DFT results

HSE06 hybrid DFT gives MnGeO2 (Cmc21, #36) ((010)-plane biaxial strain: -2%) a calculated smallest direct gap of 2.752 eV and a largest spin moment on one atom of 4.460 μB.

PET-MAD-S 1.6 (machine-learned potential) predicts that Hf5Te4 (I4/m) (+1% biaxial strain in the (001) plane, other dimensions held) has an energy relative to the unstrained cell of 2.772 meV/atom and a mean in-plane stress, positive in tension of 1.762 GPa.

r²SCAN+D3(BJ) gives 2H-SnS2 (P-3m1) (+3.6% shear strain between [1-100] and [11-20]) a hole mass (harmonic mean over directions) of 1.187 m_e, an energy relative to the unstrained cell of 4.675 meV/atom and a shear stress of 1.810 GPa.

HSE12s predicts that AuZn5Ga4 (R-3m, #166) has a calculated band gap of 0.00 eV.

PET-OMat-S (machine-learned potential) gives Ba3LaAu4 (P4/mmm, #123) an elastic constant C44 of 10.09 GPa, a Poisson's ratio (Hill average) of 0.331, a longitudinal speed of sound in a polycrystal of 2.512 km/s, a transverse speed of sound in a polycrystal of 1.264 km/s and an elastic Debye temperature of 133.7 K.

Measurements on unstrained SnO2 (rutile, P42/mnm) find a band gap of 3.6 eV (direct, low temperature). DFT (PBEsol) predicts that SnO2 (Fd-3m, #227) (-2.4% [110] uniaxial strain) has a calculated band gap of 1.92 eV.

AM05 predicts that ZnN6 (C2, #5) has a hole mass (harmonic mean over directions) of 2.173 m_e.

r2SCAN meta-GGA predicts that MgAgAlSe3 (Cm, #8) has a calculated band gap of 1.36 eV.

HSE06+D3(BJ) predicts that C22H15Br2O6P (P1, #1) (remark: doubtful) has a mean electron mass of 3.99 electron masses.

PET-OMAD-S (machine-learned potential) predicts that ordered Pd2Al1.5Ga1.5 (Pc, #7) has a shear modulus (Hill average) of 53.55 GPa, a Young's modulus (Hill average) of 140.7 GPa, an energy relative to the P2/c order of 9.122 meV/atom, a Poisson's ratio (Hill average) of 0.313, a longitudinal speed of sound in a polycrystal of 5.130 km/s and a transverse speed of sound in a polycrystal of 2.675 km/s.

OFR2 predicts that SnZn3 (Pm-3m, #221) has a volume of 17.3 Å³ per atom.

DFT (PBEsol) predicts that W2Ru5Ni (Amm2, #38) ((001)-plane biaxial strain: -2%) has a density of states within about 0.2 eV of the Fermi level of 0.649 states/eV per atom, an energy relative to the unstrained cell of 22.21 meV/atom and a mean in-plane stress, positive in tension of -13.65 GPa.

r2SCAN meta-GGA predicts that YNi4Si6 (I-42m) has a density of states within about 0.4 eV of the Fermi level of 0.370 states/eV per atom.

Experimentally, C14H4Br10 (P-1) has a = 7.864, b = 7.97, c = 9.116 Å (273 K, X-ray diffraction, on the paper's own axes). HSE06+D3 gives C14H4Br10 (P-1, #2) (pressurized to 1 GPa) a lattice constant a of 7.666 Å, a lattice constant b of 7.955 Å, a lattice constant c of 9.014 Å, a density of 3.394 g/cm³, a mean distance to the nearest neighbour of 1.499 Å and a shortest distance from H to its first shell of neighbours of 1.089 Å.

MS1 gives Ca3Cu3As2Sb (P-62m, #189) a volume of 19.8 Å³ per atom.

r2SCAN meta-GGA predicts that Pt7Pb (Fm-3m, #225) ((110)-plane biaxial strain: +1%) (remark: doubtful: the average over energy may be far from the value at the Fermi level itself, and can even change the other way) has a density of states within about 0.2 eV of the Fermi level of 1.113 states/eV per atom.

PBEsol+SOC gives PtIr3Al4 (Im-3m, #229) a calculated band gap of 0.00 eV.

SG4 predicts that Nb5C4N (R-3m, #166) (pressurized to 10 GPa) has a density of states within about 0.2 eV of the Fermi level of 0.360 states/eV per atom.

DFT (PBEsol) gives Cs2RbScF6 (Fm-3m) a bulk modulus of 34 GPa.

DFT (PBEsol) gives Er2CuO4 (I4/mmm) a density of 9.245 g/cm³, a mean distance to the nearest neighbour of 2.087 Å, a lattice constant a of 3.804 Å, a lattice constant c of 11.47 Å and a mean distance from the Er site to its 4 nearest neighbours of 2.226 Å.

DFT-LDA gives Ta2MoS4Se2 (P3m1, #156) (remark: doubtful: it includes the strain energy of another functional's geometry) an energy of formation of -1.05 eV per atom.

HSE06 hybrid DFT predicts that Hg2C (Fm-3m) has a calculated band gap of 0.00 eV.

PET-MAD-S 1.6+D3(BJ) (machine-learned potential) predicts that MgLa2Te4 (R-3m, #166) has an energy of formation of -1.53 eV per atom.

DFT (PBEsol) predicts that WRuNi2 (I4/mmm, #139) (remark: without LO-TO splitting) has a top optical phonon of 245 cm⁻¹.